Task: estimate the r2SCAN+U result for Rb2MnF6 in P63mc.
Answer: spin polarisation of the current along its most favourable direction 0.0 %, largest altermagnetic splitting between spin-up and spin-down bands 0.00 eV, mean altermagnetic band splitting 0.000 eV and energy by which the lowest altermagnetic ordering is favored over its best non-AM competitor -0.3 meV per magnetic atom

Task: estimate the HSE06 hybrid DFT result for thortveitite-type Mn2P2O7 in C2/m.
Answer: theoretical minimum direct energy gap 5.09 eV

Q: What does r2SCAN meta-GGA give for Ba₂InBSe₅ in Pmm2, orthorhombic?
A: The ρ is 4.79 g cm⁻³, the energy above the convex hull of competing phases is 90 meV atom⁻¹ and the cohesive energy per atom is 4.10 eV per atom.

Q: What does PBEsol+DMFT at 600 K with U = 6.5 eV give for Sr₂MgMn₂P₂O₂ in I4/mmm, tetragonal (u: 6.5, double counting: following, kelvin: 600)?
A: The smaller of the magnetic-ion shares of the valence and conduction band edge states in DMFT, taken as 0 when no gap exists or a wide band sets it is 40 %.

Q: What does HSE06 hybrid DFT give for calcium peroxide in C2/c, monoclinic?
A: The theoretical E_gap is 5.2 eV.

Q: What does r2SCAN meta-GGA give for Na2Li3AuS3 in Aem2?
A: The theoretical minimum direct energy gap is 2.47 eV.

Q: What does HSE06 hybrid DFT give for LuCuS2 in P2/m?
A: The theoretical E_gap is 2.1 eV.

Task: estimate the r2SCAN meta-GGA result for InCrTeO₆ in P4₂nm, tetragonal.
Answer: atomic volume 11 Å³/atom

Task: estimate the DFT (PBE) result for V9Ir7 in I4/mmm.
Answer: ρ 13.47 g cm⁻³, energy above the convex hull of competing phases 102 meV atom⁻¹, cohesive energy per atom 6.66 eV per atom and electronic density of states at the Fermi level N(E_F) 1.20 per eV per atom

Q: What does r2SCAN+U give for thortveitite-type magnesium pyroarsenate?
A: The heat of formation is -2.1 eV per atom.

Q: What does r2SCAN+U+rVV10 give for Mn₂MoO₄ in C2/c, monoclinic?
A: The atomic volume is 12 Å³/atom.

Task: estimate the HSE06 hybrid DFT result for Tl₂CaGeTe₄ in I4̄2m, tetragonal.
Answer: theoretical minimum direct energy gap 0.82 eV

Task: estimate the r2SCAN meta-GGA result for K₂Zn₆O₇ in P4₂/mnm, tetragonal.
Answer: atomic volume 13 Å³/atom
As measured, K2Zn6O7 (P42nm) has a volume of 13.20 Å³/atom (diffraction).

Q: What does r2SCAN meta-GGA give for NbCoBe₄ in P6/mmm, hexagonal?
A: The ρ is 5.21 g cm⁻³, the cohesive energy per atom is 4.56 eV per atom and the electronic density of states at the Fermi level N(E_F) is 0.49 per eV per atom.

Task: estimate the r2SCAN meta-GGA result for Fe₃MoN₄ in Pm3̄m, cubic.
Answer: ρ 7.01 g cm⁻³, energy above the convex hull of competing phases 188 meV atom⁻¹, cohesive energy per atom 4.93 eV per atom and electronic density of states at the Fermi level N(E_F) 0.43 per eV per atom

Q: What does r2SCAN with spin-orbit coupling give for IrPSe in P2₁3, cubic?
A: The r²SCAN spin-splitting energy ΔE at the VBM is 40 meV, the conduction-band-edge spin splitting calculated with r²SCAN is 1 meV, the Rashba parameter at the conduction band minimum (r2SCAN) is 0.06 eV Å, the uniaxial spin fraction at the CB edge (r2SCAN) is 33 % and the overall proportion of CBM spin polarization along one axis from r2SCAN is 33 %.